Simulation summary

Compound, Space group, System, Theory, Remark, Result, experiment
ZrRhZnIn, "F4̄3m, No. 216", "(110) slab, d_slab = 9.1 Å", SG4, doubtful: it includes the strain energy of another functional's geometry, γ_surf 1.63 J m-2, -
ScSbSeTe₂, -, isolated sheet, N12, -, IP 4.82 eV, -
Ag₂SiS₃, "Cmc2₁, No. 36", -, r²SCAN, -, E_onset (α = 10 μm⁻¹) 2.822 eV; reflectivity R(λ = 589 nm) 22.75 %; index of refraction n for 589 nm light 2.824; imaginary part of the refractive index at 589 nm 0.006; index of refraction n for 193 nm light 2.324; imaginary part of the refractive index at 193 nm 1.436, -
Rb₂Se₅, "C2/m, No. 12", "(010) slab, d_slab = 21.2 Å", WC, -, IP 4.33 eV, -
PdCo₇Si₂Ge₂, "Pm, No. 6", "neutral Si_Ge (site 1 of 2), 24 atoms per supercell, pure elements as reference", HSE06, doubtful: it includes the strain energy of another functional's geometry, E_form -0.83 eV, -
TaW₄S₈Se₂, "Cm, No. 8", "isolated sheet, layer number N = 1", r2SCAN+D3(BJ), -, E_form -0.89 eV/atom, -
AuCu₄, "I4/mmm, No. 139", "(110) slab, d_slab = 5.8 Å", OFR2, -, work function φ 4.82 eV, -
CsBeF₃, "P2₁2₁2₁, No. 19", "(001) slab, d_slab = 19.4 Å", HISS, -, computed band gap E_g 9.18 eV, -
USbSe, "P4/nmm, No. 129", "(100) slab, d_slab = 8.2 Å", r²SCAN, "doubtful: differences from other cells or methods may come from unequal k-meshes, smearings or other settings", max. atomic spin moment m_s 2.535 μ_B, -
NiAs-type ScTe, P63/mmc, "Mn substituting for Sc, 1 in 18", HSE06, doubtful, cell spin magnetic moment 4.184 μ_B, -
Ta3Nb4Rh, P4/mmm, -, HSE06, -, electronic DOS in a window of about ±0.2 eV centered on the Fermi energy 0.793 states/eV per atom, -
HfPtPdCu, "I4̄m2, No. 119", -, r2SCAN+SOC, -, electronic DOS in a window of about ±0.2 eV centered on the Fermi energy 0.349 states/eV per atom; mean magnitude of the group velocity on the Fermi surface 5.712 10⁵ m/s, -
FeCo₂Ni₂, "R3m, No. 160", "(112̄0) slab, d_slab = 7.4 Å", r²SCAN, -, work function φ 4.24 eV, -
ZrRhP, Pnma, "Au substituting for Rh, 1 in 8", LDA, doubtful: it includes the strain energy of another functional's geometry, energy of substitution 2.23 eV, -
BiFeO₃, "R3̄c, No. 167", -, r²SCAN, -, cell volume per atom 12.0 Å^3/atom, "BiFeO3 (R3c): volume 12.36 Å³/atom (296 K, diffraction)"
cubic Laves phase HfCr₂, -, "neutral V_Cr, supercell size: 24 atoms, chemical potential limit: Hf-rich", r²SCAN, -, E_form 3.85 eV, -
Ge₂SnTe₄, "C2/m, No. 12", "(110) slab, d_slab = 7.7 Å", HSE06, doubtful: it includes the strain energy of another functional's geometry, γ_surf 0.16 J m-2, -
Mg8Rh2Au, C2/m, "(001) surface, 18.5 Å film", BEEF-vdW, -, computed band gap E_g 0.00 eV, -
Cr₃WB₄, "Pc, No. 7", -, GGA-PBEsol, -, cell volume per atom 8.7 Å^3/atom, -
AsSe2, C2/m, "sheet, 5 layers", r2SCAN+D3(BJ), -, computed lowest direct bandgap 1.182 eV, -
H₂MnAsO₅, "C2/c, No. 15", "neutral V_Mn, 36 atoms per supercell, pure elements as reference", vdW-DF2, not the ground state; doubtful: it includes the strain energy of another functional's geometry, E_form 5.40 eV, -
Fe2Co5Si, Pbam, "neutral Fe vacancy, 32-atom cell, from the pure elements", GGA-PBEsol, -, E_form 2.09 eV, -
Na2AgCl3, I4/mmm, "neutral O interstitial, 30-atom cell, from the pure elements", GGA-PBEsol, -, E_form 1.07 eV, -
LaCuOTe, "P4/nmm, No. 129", "As_Te, 1 out of 8", SevenNet-l3i5 (machine-learned potential), -, energy of substitution 0.31 eV, -
Sb2STe2, R-3m, "sheet, 2 layers", r2SCAN+D3(BJ), -, electron affinity 4.23 eV, -
InGaNSb, "Pmn2₁, No. 31", "(100) slab, d_slab = 5.7 Å", HISS, doubtful: this k-mesh is coarse for a metal, IP 5.58 eV, -
ZnTe, Pmmn, "(010) surface, 13.2 Å film", HSEsol, -, computed lowest direct bandgap 2.361 eV, bulk ZnTe (F-43m): band gap 2.26 eV (bulk)
WGe₂, "I4/mmm, No. 139", "(101) slab, d_slab = 6.1 Å", r²SCAN, -, avg. NN distance r_NN 2.637 angstrom; z_max − z_min of the slab's atomic positions 5.072 angstrom; minimum atomic pair distance r_min 2.618 angstrom, -
La₂Cu₂O₅, "Pbam, No. 55", "(100) slab, d_slab = 8.1 Å", HSE06, -, electronic DOS in a window of about ±0.2 eV centered on the Fermi energy 0.300 states/eV per atom, -
In₂Al₅Sb₇, "I4̄m2, No. 119", "Si_Al (site 3 of 3), 1 out of 10", r²SCAN, -, energy of substitution 1.81 eV, -
rhombohedral BaBiO₃, -, "K_Bi (site 2 of 2), 1 out of 8", LDA, doubtful: it includes the strain energy of another functional's geometry, energy of substitution 1.02 eV, -
CsRbAg₆Te₄, "C2/m, No. 12", -, r²SCAN, -, computed band gap E_g 2.05 eV, -